First-principles data

CuZn2GaS4 (I-42m), +1.5% uniaxial strain along [001] by PET-OMat-S (machine-learned potential) → V/N 19.7 A^3/atom [experiment: unstrained CuZn2GaS4 (I-42m): volume = 19.03 Å³/atom (299 K, diffraction)]
Mn₂OS (P4̄m2, tetragonal) by RPBE → magnetic moment per atom 0.00 μB per atom
half-Heusler MgNiBi by optB86b-vdW → density of states N(E) averaged over approximately EF ± 0.2 eV 0.488 states/eV per atom, avg. Fermi velocity vF 6.623 10⁵ m/s
wurtzite InN, +0.5% isotropic strain within the (0001) plane by GFN1-xTB (tight binding) → lowest zone-centre optic mode frequency (negative when imaginary) 67.67 1/cm
Si₂C (P3m1, trigonal), P = 4 GPa by DFT (PBEsol) → calculated band-gap energy 0.00 eV
LiBiO2 (R-3m) by r2SCAN meta-GGA → electron effective mass m* 0.41 m_0
LuInGa2O6 (P-3m1) by DFT (PBEsol) → lattice parameter along the a axis 3.372 Å, unit-cell parameter c 11.82 Å, theoretical density 7.491 g/cc, mean NN distance 1.988 Å, min. Lu–1NN distance 2.193 Å, longest Lu–neighbour distance in the first coordination sphere 2.193 Å
Sn5SSe2Te2 (Cm) by PET-OMat-S (machine-learned potential) (remark: without LO-TO splitting) → maximum zone-center phonon frequency (no LO-TO splitting) 199 1/cm
La₂Sb (I4/mmm, tetragonal) by DFT (PBEsol) → density of states N(E) averaged over approximately EF ± 0.2 eV 1.331 states/eV per atom
VFeCoNi (Pmmm) by SevenNet-0 (machine-learned potential) → V/N 11.3 A^3/atom
TaNbC2 (P-6), -2.4% biaxial strain in the (0001) plane, other dimensions held by DFT (PBEsol) → mean NN distance 2.132 Å, min. Nb–1NN distance 2.130 Å, longest Nb–neighbour distance in the first coordination sphere 2.150 Å
GaAl₂As₂Sb (P3m1, trigonal) by r2SCAN meta-GGA (remark: without LO-TO splitting) → maximum zone-center phonon frequency (no LO-TO splitting) 374 1/cm
Ca₂AuAs (Fm3̄m, cubic), +1.5% isotropic strain within the (110) plane by HSE06 hybrid DFT → calculated band-gap energy 0.30 eV
MgZnGe₂O₄ (Pm, monoclinic), Pm configuration, 58% heteroatomic pairs by MACE-MPA-0 (machine-learned potential) → V/N 14.8 A^3/atom
Ni4InGaSn2 (Pmmm) by DFT (PBE) → density of states N(E) averaged over approximately EF ± 0.2 eV 0.330 states/eV per atom
Cs₂Na₂Sb₂O₅ (Cm, monoclinic) by DFT (PBE) → electron effective mass m* 0.89 m_0
BaY2Ta2O9 (I4/mmm), at 4 GPa by vdW-DF-cx → calculated band-gap energy 1.98 eV
KInClBr (Amm2, orthorhombic) by rev-vdW-DF2 → ΔEf -1.45 eV atom⁻¹
Li2TaNbO6 (R3) by DFT (PBE) → ΔEf -2.64 eV atom⁻¹
LaTi2BiO6 (R32) by r2SCAN meta-GGA → density of states N(E) averaged over approximately EF ± 0.2 eV 0.415 states/eV per atom
NiBr2 (R-3m), +1.6% biaxial strain in the (0001) plane by r²SCAN+rVV10 → V/N 23.9 A^3/atom [experiment: unstrained NiBr2 (R-3m): volume = 24.21 Å³/atom (diffraction)]
Mo2Se3Te (P3m1), -2% biaxial strain in the (0001) plane by DFT-LDA → calculated band-gap energy 0.60 eV [experiment: Mo2Se3Te (alloy, P63/mmc): optical gap = 1.42 eV (1 layer, photoluminescence peak)]
SnSiO₄ (Pc, monoclinic), -1% isotropic strain within the (001) plane by DFT-LDA → V/N 15.0 A^3/atom
GeSe, sheet, -1.6% uniaxial strain in its plane, at right angles to a shortest lattice vector by optB88-vdW → uniaxial stress as force per unit width (positive for tension) -0.581 N/m
MgZn₅S₆ (Cm, monoclinic), P = 2 GPa by PBE0@PBE → calculated lowest direct bandgap 4.199 eV
MoNiP2 (P-3m1), +1.6% biaxial strain in the (0001) plane, other dimensions held by DFT (PBEsol) → mean NN distance 2.337 Å, min. Ni–1NN distance 2.287 Å, longest Ni–neighbour distance in the first coordination sphere 2.287 Å
WVGe2 (Pmm2) by TPSS → V/N 14.9 A^3/atom
CsLiCoF4 (P4/mmm), at 4.5 GPa by r2SCAN meta-GGA → lattice parameter along the a axis 3.953 Å, unit-cell parameter c 6.541 Å, theoretical density 4.463 g/cc, mean NN distance 2.115 Å, min. Cs–1NN distance 3.103 Å, longest Cs–neighbour distance in the first coordination sphere 3.270 Å
SnCO₄ (Cc, monoclinic), +2% (001) biaxial strain, out-of-plane dimension fixed by HSE06@PBE → calculated band-gap energy 4.06 eV
Li₂CuSb (F4̄3m, cubic), -1% isotropic strain within the (001) plane by PET-MAD-S 1.6+D3(BJ) (machine-learned potential) → lowest zone-centre optic mode frequency (negative when imaginary) 138.4 1/cm
Zr₄C₃N (R3̄m, rhombohedral) by WC → density of states N(E) averaged over approximately EF ± 0.2 eV 0.166 states/eV per atom
Co₂GeSi (Pmn2₁, orthorhombic) by MS2 → magnetic moment per atom 0.25 μB per atom